crystal; space group; case; theory; cell volume per atom [Å^3/atom]; lab value
Cu₂₄As₇S₃₂At; P4̄2m; -; r2SCANh; 18.4; -
AlVO₃; R3̄; -; r²SCAN; 9.3; -
Ti₂Sn₂N; P6₃/mmc; -; r²SCAN; 16.8; -
scheelite-type silver metaperiodate; -; -; r²SCAN; 14.2; volume 14.51 Å³/atom (diffraction)
Pr₈CoV₃O₁₆(AsO₄)₄; I4̄2m; -; r²SCAN; 14.7; -
Hf32Ga16O; I-42m; no spin; r²SCAN; 19.3; -
Zn₈Ta₇O₂₄(HCO₃); Pm; -; r2SCANh; 13.2; -
Sc₃As₂Se; Immm; -; PBEsol; 19.8; -